Computed values

DFT-PBEsol predicts that D022 ZrAl3 has an electronic DOS in a window of about ±0.2 eV centered on the Fermi energy of 0.348 states/eV per atom and a mean carrier speed at the Fermi energy of 5.880 10⁵ m/s. MACE-MPA-0+D3(BJ) (machine-learned potential) predicts that YInN2 (P4/nmm) (+1.5% biaxial strain in the (001) plane, other dimensions held) has an elastic strain energy of 6.810 meV per atom and a direction-averaged in-plane stress σ_ip (positive for tension) of 5.123 GPa. SevenNet-0+D3(BJ) (machine-learned potential) predicts that NaMgAs (P4/nmm) (+1.2% biaxial strain in the (001) plane) has a minimum optical phonon frequency ω_min at the Γ point (imaginary modes negative) of 91.74 cm-1. HSE06@PBE predicts that Sr2ZrGeO6 (Fm-3m) (on the lattice of Sr2ZrSnO6) has a calculated lowest direct bandgap of 5.209 eV. PET-OMAD-S (machine-learned potential) predicts that CaF2 (Pmc21) has an atomic volume of 14.0 Å³/atom. As measured, CaF2 (Fm-3m) has a volume of 13.59 Å³/atom (298 K, diffraction). DFT-r2SCAN predicts that ordered Ge0.5Si2.5N4 (Pm) (remark: doubtful: it includes the strain energy of another functional's geometry) has a formation enthalpy of -1.12 eV/atom. DFT-PBEsol gives cubic ZnTe (+2% biaxial strain in the (001) plane) (remark: doubtful) a low-frequency dielectric constant of 11.7. Measurements on unstrained ZnTe (F-43m) find a static permittivity of 10.1 (300 K). rev-vdW-DF2 gives erniggliite (Tl2As2SnS6) a formation enthalpy of -0.41 eV/atom. DFT-PBE predicts that TlPbI3 (Pm-3m) (at 6 GPa) has a minimum optical phonon frequency ω_min at the Γ point (imaginary modes negative) of -51.74 cm-1. DFT-PBEsol predicts that L12 SnPt3 (Pm-3m) has an atomic volume of 16.1 Å³/atom. In experiments on it, the volume is 16.00 Å³/atom (diffraction). DFT-r2SCAN predicts that CsKNb2O6 (P4/mmm) has a calculated bandgap of 1.80 eV. DFT (LDA) gives CoSbH3 (Cmcm) a calculated bandgap of 0.00 eV. PBE0@PBE predicts that Y2InGaO6 (P-6m2) has a calculated bandgap of 4.43 eV. PET-OMat-S (machine-learned potential) gives SnBi (I-4m2) (+3.6% biaxial strain in the (100) plane) an elastic strain energy of 9.611 meV per atom and a direction-averaged in-plane stress σ_ip (positive for tension) of 1.421 GPa. DFT-PBEsol predicts that CSiO4 (P63) has a D_calc of 2.482 g/cc, a mean nearest-neighbour distance of 1.414 angstrom, a unit cell dimension a of 4.502 angstrom, a lattice parameter c of 7.934 angstrom and a C-site bond length averaged over the 4 nearest neighbours of 1.380 angstrom. GW (G0W0@PBEsol) predicts that GaBP2 (P3m1) has a calculated lowest direct bandgap of 1.745 eV. r²SCAN+rVV10 gives SnGeSeTe (Pmc21) (+2% biaxial strain in the (100) plane, other dimensions held) an electron band mass of 0.26 m₀. DFT-PBE gives MoOBr (F-43m) (remark: not the ground state; doubtful) a largest atomic spin magnetic moment of 2.499 Bohr magnetons. rSCAN gives cubic GaAs (-0.75% biaxial strain in the (001) plane) a calculated bandgap of 0.96 eV. In experiments on unstrained GaAs (cubic, F-43m), the band gap is 1.42 eV (direct). DFT (LDA) gives a 2D sheet of AlBAs2 a VBM depth below vacuum of 5.17 eV. DFT-PBEsol predicts that Hg4ZnSeTe4 (R3m) has a formation enthalpy of -0.17 eV/atom. DFT-r2SCAN gives h-BN (P63/mmc) (+1.5% biaxial strain in the (0001) plane) an electron band mass of 0.54 m₀. DFT-PBEsol gives HfTi2NbN4 (Pmm2) (at 3 GPa) an electronic DOS in a window of about ±0.2 eV centered on the Fermi energy of 0.377 states/eV per atom. MACE-MPA-0 (machine-learned potential) predicts that PrNi2Sb2 (I4/mmm) (remark: not the ground state) has an atomic volume of 20.6 Å³/atom. DFT-HSE06 gives GeCO4 (C2) (at 5 GPa) a calculated lowest direct bandgap of 4.985 eV. DFT-r2SCAN gives CdSO4 (Cmcm) a formation enthalpy of -1.56 eV/atom. In the lab, CdSO4 (Pmn21) shows a formation enthalpy of -926.17 kJ/mol (298 K). GFN1-xTB (tight binding) predicts that SnSi7C8 (P3m1) (remark: without LO-TO splitting) has a highest phonon wavenumber at q = 0 (without LO–TO splitting) of 870 cm-1. DFT-r2SCAN gives clinopyroxene MgGeO3 a m_h* (harmonic average over directions) of 2.012 m₀. PW91 gives Sn (Fm-3m) an electronic DOS in a window of about ±0.2 eV centered on the Fermi energy of 0.530 states/eV per atom and a mean carrier speed at the Fermi energy of 14.98 10⁵ m/s. DFT-r2SCAN gives IrPd3Si4 (Pm) (remark: doubtful: it includes the strain energy of another functional's geometry) a formation enthalpy of -0.57 eV/atom. DFT (LDA) predicts that Sn3CGe2 (I-4m2) has an elastic constant C33 of 106.5 GPa and an elastic constant C44 of 45.15 GPa. DFT (LDA) predicts that Cd3ZnTe4 (Cm) (-3% biaxial strain in the (001) plane) has a m_h* (harmonic average over directions) of 0.184 m₀, an elastic strain energy of 11.29 meV per atom and a direction-averaged in-plane stress σ_ip (positive for tension) of -1.931 GPa.